Al2GaScN4 (P-42m, No. 111), -1.5% uniaxial strain along [001]
functional: DD-r2SCANH
computed band gap: 4.8 eV

potassium azide (R-3m, No. 166)
functional: MN12-SX
computed band gap: 4.5 eV

SrPb2BaO4 (P4/mmm, No. 123)
functional: DFT-HSE06
computed band gap: 0.9 eV

Ba2N2Br (C2/c, No. 15)
functional: DFT (LDA)
computed band gap: 0.0 eV

ZrNbVN3 (P6322)
functional: HISS
computed band gap: 0.0 eV

IrZrGe (P-62m, No. 189)
functional: DFT-PBEsol
computed band gap: 0.0 eV
observed: IrZrGe (Pnma): band gap 0 eV (a metal, no gap)

zincblende beryllia, +3% biaxial strain in the (001) plane, other dimensions held
functional: GLLB-SC
computed band gap: 10.4 eV
observed: unstrained BeO (P63mc): band gap 10.5 eV (300 K, average over anisotropy)

Zn4Be2S2TeSe3 (C2, No. 5)
functional: DFT-HSE06
computed band gap: 2.8 eV

Zr3SiS (Cmcm, No. 63)
functional: HSE12
computed band gap: 0.0 eV

Ba2Mn4Pb3Ge (Amm2)
functional: DFT-HSE06
remark: not the ground state
computed band gap: 0.0 eV

WMoCrC3 (P-6)
functional: DFT-r2SCAN
computed band gap: 0.0 eV

rocksalt hafnium monocarbide, +3% biaxial strain in the (111) plane
functional: DFT-PBEsol
computed band gap: 0.0 eV

Sc2SiGeO7 (Cm), -1.5% biaxial strain in the (001) plane
functional: r2SCAN+D3(BJ)-ATM
computed band gap: 5.1 eV

MgCd7SSe7 (P3m1)
functional: M05-2X
computed band gap: 4.0 eV

MoZnN2 (P63/mmc, No. 194)
functional: SOGGA11
computed band gap: 0.4 eV

LiSc2AuO2Te2 (P-4m2)
functional: DFT-PBEsol
computed band gap: 0.0 eV

InKCl3 (R3, No. 146)
functional: GLLB-SC
computed band gap: 3.5 eV

ZnO (P63/m)
functional: GW (G0W0 from HSE06)
computed band gap: 3.4 eV
observed: ZnO (wurtzite, P63mc): band gap 3.38 eV

AlInS3 (R3c, No. 161), -1.5% uniaxial strain along [0001]
functional: DSH
computed band gap: 2.9 eV

Ga5P3As2 (I-4m2), on the lattice of In5P3As2
functional: DFT-HSE06
computed band gap: 0.2 eV
observed: unstrained GaAs0.4P0.6 (alloy, F-43m): band gap 2.1 eV (300 K)

YZnAs (P-6m2)
functional: DFT-HSE06
computed band gap: 0.0 eV

RhW4 (I4/mmm, No. 139)
functional: LDA (VWN)
computed band gap: 0.0 eV

Ba4SrTe5 (R-3m)
functional: sX-LDA
computed band gap: 2.0 eV

CdZn3Se4 (P-4m2), +0.75% biaxial strain in the (110) plane
functional: GLLB-SC
computed band gap: 1.8 eV
observed: CdZn3Se4 (alloy, F-43m): band gap 2.46 eV (film, 15 K, photoluminescence)